{"formula": "Lu4Sn3GeO14", "sg": "R-3m", "xc": "HSE06", "volume [Å³/atom]": 12}
{"formula": "Pb2OPo", "sg": "P4/nmm", "xc": "mBJ", "electron effective mass [m_e]": 0.46}
{"formula": "In4GaP4Bi", "sg": "R3m", "xc": "LDA", "remark": "doubtful: it includes the strain energy of another functional's geometry", "formation energy [eV/atom]": -0.1}
{"formula": "Hf4Pt4InGaSb2", "sg": "I-4", "xc": "HSE06", "density [g/cm³]": 12.90, "mean distance to the nearest neighbour [Å]": 2.693, "lattice constant a [Å]": 6.274, "lattice constant c [Å]": 12.58, "mean distance from the Ga site to its 4 nearest neighbours [Å]": 2.690}
{"formula": "BaNb2O6", "sg": "Pmma", "xc": "r2SCAN", "longest distance from Ba to its first shell of neighbours [Å]": 2.864}
{"formula": "La2RuFeSi4", "sg": "Amm2", "xc": "PBEsol", "formation energy [eV/atom]": -0.8}
{"formula": "ordered Mg0.25Cd0.75S", "sg": "R3m", "xc": "PBEsol", "electron effective mass [m_e]": 0.15}
{"formula": "β-Li3PO4", "sg": "Pmn21", "case": "-3% uniaxial strain along [100]", "xc": "evGW@r²SCAN", "calculated smallest direct gap [eV]": 10.30, "expt.": "unstrained Li3PO4 (Pnma): optical gap 8.37 eV (single crystal, 78 K, optical absorption edge at K = 100 cm-1)"}
{"formula": "CaCl2", "sg": "Pnma", "xc": "HSE06", "density [g/cm³]": 2.015, "mean distance to the nearest neighbour [Å]": 2.753, "lattice constant a [Å]": 13.51, "lattice constant b [Å]": 4.151, "lattice constant c [Å]": 6.523, "mean distance from the Cl site to its 3 nearest neighbours [Å]": 2.755, "expt.": "CaCl2 (Pnnm): density 2.15 g/cm³ (given as specific gravity)"}
{"formula": "HfPbO4", "sg": "Cmmm", "xc": "r2SCAN", "bulk modulus [GPa]": 185}
{"formula": "Ga2Si2O7", "sg": "C2/m", "xc": "PBEsol", "remark": "without LO-TO splitting", "highest zone-center phonon [cm-1]": 1197}
{"formula": "Fe2NiZnN", "sg": "P4/mmm", "xc": "HSE06", "calculated band gap [eV]": 0.0}